Calculated properties

Q: What does DFT-LDA give for GaInNAs(11-20) (R3m, no. 160) (film thickness 7.1 Å)?
A: The mean distance to the nearest neighbour is 2.132 Å, the distance between the film's outermost nuclei is 6.799 Å and the shortest distance between two atoms is 1.897 Å.

Q: What does DFT (PBEsol) give for SnZnHf4 (C2/m, no. 12)?
A: The shortest distance between two atoms is 2.872 Å.

Task: estimate the DFT (PBEsol) result for Hg5AgScZr (Amm2, no. 38).
Answer: volume 20 Å³ per atom

Task: estimate the DFT-LDA result for a cadmium atom occupying an aluminum lattice site (Cd(Al)) (4-fold site) in Al2CTe (R3m, no. 160) (1 out of 32) (remark: doubtful: it includes the strain energy of another functional's geometry).
Answer: substitution energy 1.4 eV

Task: estimate the PBE+D3(BJ) result for a two-dimensional crystal of GaInSe2 (R3m, no. 160) (2 ML) (remark: doubtful).
Answer: electron affinity 4.7 eV

Q: What does DFT (PBEsol) give for the (11-20) surface of ScInGaN3 (P3m1) (4.8 Å film)?
A: The calculated band gap is 0.0 eV.

Q: What does WC give for CuPt-type Ga2AsSb(11-20) (film thickness 8.5 Å)?
A: The electron affinity is 3.9 eV.

Q: What does DFT (PBE) give for SnGeSi(001) (C2/m, no. 12) (5.3 Å thick hydrogen-passivated film)?
A: The calculated band gap is 1.4 eV.

Q: What does r2SCAN meta-GGA give for an indium atom occupying a zinc lattice site (In(Zn)) in Zn4TeSe3 (P-43m, no. 215) (1 out of 16) (remark: doubtful: it includes the strain energy of another functional's geometry)?
A: The substitution energy is 1.4 eV.

Task: estimate the DFT (PBEsol) result for Au2CuSn (P4mm).
Answer: lattice constant a 3.518 Å, lattice constant c 5.626 Å, density 13.74 g/cm³, mean distance to the nearest neighbour 2.701 Å and shortest distance between two atoms 2.700 Å

Q: What does r2SCAN meta-GGA give for zinc-blende indium bismuthide(110) (film thickness 4.8 Å)?
A: The calculated smallest direct gap is 1.264 eV.

Task: estimate the DFT (PBE) result for PbGe3TeSe3 (Cm).
Answer: transverse speed of sound in a polycrystal 1.524 km/s and elastic Debye temperature 166.7 K

Task: estimate the r²SCAN+D3(BJ) result for a sheet of Bi2O2BrCl (Imma) (1 layer).
Answer: calculated smallest direct gap 3.700 eV

Q: What does BLYP give for a tin atom occupying an aluminum lattice site (Sn(Al)) (next to 8 Al, 1 Ti and 3 W) in Al6WTi (C2/m, no. 12) (1 out of 18)?
A: The density of states within about 0.4 eV of the Fermi level is 0.330 states/eV per atom.

Measurements on FeI2 (P-3m1) find an ordered moment of 3.7 μB (for Fe).
Task: estimate the rev-vdW-DF2 result for FeI2 (P-3m1).
Answer: density of states within about 0.4 eV of the Fermi level 1.057 states/eV per atom and largest spin moment on one atom 3.339 μB

Q: What does r2SCAN meta-GGA give for Ti2SiGe(100) (C2/m, no. 12) (film thickness 8.7 Å)?
A: The work function is 3.7 eV.